DFT results

According to SevenNet-l3i5 (machine-learned potential), Y2InHf2N5 (yttrium indium hafnium nitride) [R-3m, #166] has an average volume per atom of 14 Å³ per atom.
According to r²SCAN, antiferrodistortive EuTiO3 (remark: doubtful) has an electronic DOS in a window of about ±0.4 eV centered on the Fermi energy of 0.809 states/eV per atom and a spin polarization P close to the Fermi level of 74.73 %.
According to r²SCAN, bcc Au has an average volume per atom of 18 Å³ per atom. As measured, Au (Fm-3m) has a volume of 16.88 Å³/atom (293 K, diffraction).
At the PBEsol level, Al2 As3 Ga2 P1 [Cm, #8] shows a unit-cell parameter a of 13.17 angstrom, a unit-cell parameter b of 3.971 angstrom, a c of 6.880 angstrom, a ρ_calc of 4.210 g cm⁻³, an avg. NN distance r_NN of 2.411 angstrom and a cell angle beta (conventional cell) of 100.0 °.